DFT results

Ta6AlSi (space group Pm-3, No. 200)
functional: PBE
V/N: 17.2 Å³/atom

PTaO4 (space group Cmmm, No. 65), under uniaxial strain of +1% in the [010] direction
functional: PET-OMAD-S (machine-learned potential)
V/N: 9.6 Å³/atom

Ge2BiSb3Te8 (space group R3m, No. 160), (0001)-plane biaxial strain: -0.75%
functional: rev-vdW-DF2
V/N: 31.3 Å³/atom

Ti3VO8 (space group P-4m2, No. 115)
functional: PET-OMat-S (machine-learned potential)
V/N: 11.7 Å³/atom

Pb5Se3Te2 (space group C2/m, No. 12), (001)-plane biaxial strain: -1%
functional: GFN1-xTB (tight binding)
V/N: 27.2 Å³/atom

RbPbBr3 (space group Pm-3m, No. 221), pressurized to 2 GPa
functional: PBE
V/N: 39.5 Å³/atom

wurtzite AlP
functional: AM05
V/N: 20.5 Å³/atom

SrCaSnZrO6 (space group F-43m, No. 216)
functional: r²SCAN
remark: doubtful
V/N: 13.7 Å³/atom

Pb3Ti2O7 (space group I4/mmm, No. 139)
functional: PBEsol
V/N: 13.1 Å³/atom

InGaPAs (space group Pm), +1.5% biaxial strain in the (100) plane
functional: r²SCAN
V/N: 24.7 Å³/atom

Cd8SSe4Te3 (space group P3m1, No. 156), (0001)-plane biaxial strain: +0.5%
functional: Stillinger-Weber (force field)
V/N: 29.7 Å³/atom

YAlO3 (space group R32), at 4 GPa
functional: LDA
V/N: 10.8 Å³/atom
expt.: YAlO3 (P63/mmc) at ambient pressure: volume 12.34 Å³/atom (diffraction)

Hf2SnGeO8 (space group Cmmm, No. 65), (001)-plane biaxial strain: +1%
functional: MACE-MPA-0 (machine-learned potential)
V/N: 12.1 Å³/atom

wurtzite CdS (space group P63mc, No. 186), (0001)-plane biaxial strain: -1.6%
functional: Stillinger-Weber (force field)
V/N: 24.2 Å³/atom
expt.: unstrained CdS (P63mc): volume 25.12 Å³/atom (diffraction)

PbZn4Se5 (space group R3m, No. 160)
functional: PBEsol
V/N: 24.9 Å³/atom

B2 LiMg (space group Pm-3m)
functional: PBE
V/N: 20.2 Å³/atom